Simulation summary

tetragonal HfZr₂Cu (P4/mmm), +1.6% biaxial (001) strain at constant perpendicular cell length by rMS-RPBEl => density of states within about 0.2 eV of the Fermi energy 0.898 states/eV per atom, average electron speed at the Fermi level 2.748 10⁵ m/s, E_strained − E_unstrained 6.622 meV per atom, average of the two in-plane principal stresses (tension taken as positive) 3.687 GPa
orthorhombic ordered NbAs₀.₂₅P₀.₇₅ (Pmm2), -1.5% biaxial strain parallel to (001) by MS-PBEl => V/N 16.0 Å3/atom
tetragonal Cu₅Sn₂ (P4/mmm), lattice fixed to that of Pt₅Sn₂ by DFT-r2SCAN => density of states within about 0.2 eV of the Fermi energy 0.333 states/eV per atom
tetragonal TaRu₃Zn₂ (P4/mmm) by DFT-HSE06 => V/N 14.2 Å3/atom
MnCo2Sn3 (Cmmm) by DFT-PBEsol (remark: without LO-TO splitting) => ω_max(Γ) 271 cm-1
cubic Cu₃SbS₄ (P-43m), lattice fixed to that of Cu₃AsS₄ by DFT-PBEsol (remark: without LO-TO splitting) => ω_max(Γ) 343 cm-1 [measured: Cu3SbS4 (I-42m): highest zone-centre phonon 340 cm⁻¹ (nanostructure, micro-Raman)]
tetragonal Cu₂SiO₄ (I-42d), -0.8% biaxial strain parallel to (001) by DFT-HSE06 => largest local spin magnetic moment μ_spin 0.809 μB, E_strained − E_unstrained 0.793 meV per atom, average of the two in-plane principal stresses (tension taken as positive) -1.375 GPa
cubic CaPdCu₄ (F-43m), lattice fixed to that of CaPdAg₄ by HISS => theoretical E_gap 0.00 eV
antiperovskite Na₃TeH by PET-OMat-S (machine-learned potential) => V/N 21.6 Å3/atom
orthorhombic Al₄GaP₄As (Imm2) by DFT-PBEsol => V/N 20.9 Å3/atom
tetragonal ZrPd₂ (I4/mmm) by DFT-HSE06 => V/N 17.1 Å3/atom
rhombohedral Sc₃C (R-3m) by OFR2 => theoretical E_gap 0.00 eV
B19 MoIr (Pmma) by MS1 => V/N 14.5 Å3/atom [measured: volume 14.64 Å³/atom (diffraction)]
monoclinic Cd₈S₆TeSe (Pm) by Stillinger-Weber (force field) => Hill shear modulus 36.35 GPa, VRH Young's modulus 90.06 GPa, Hill-averaged Poisson ratio 0.239, longitudinal sound speed in the polycrystalline material 4.539 km s⁻¹, shear sound speed (polycrystalline) 2.659 km s⁻¹, elastic Debye temperature θ_D 295.5 K
rhombohedral Cd₃Mg₂S₄Te (R3m) by DFT-HSE06 => theoretical smallest direct gap 1.425 eV, hole effective mass (harmonic mean over directions) 0.469 m_0
tetragonal CoNi₂ (I4/mmm) by EAM (force field) => V/N 11.8 Å3/atom